We ran PBEsol on hexagonal NaGaSi [P6<sub>3</sub>/mmc] (remark: doubtful: the gap is so narrow that the bands may be inverted) and found that its hole mass (harmonic mean over directions) is 0.181 m_e.
When AuSn (P63/mmc) is measured, the volume is 22.35 Å³/atom (diffraction). When tetragonal AuSn [I4/mmm] is calculated with HSE06, the volume is 23.2 Å³/atom.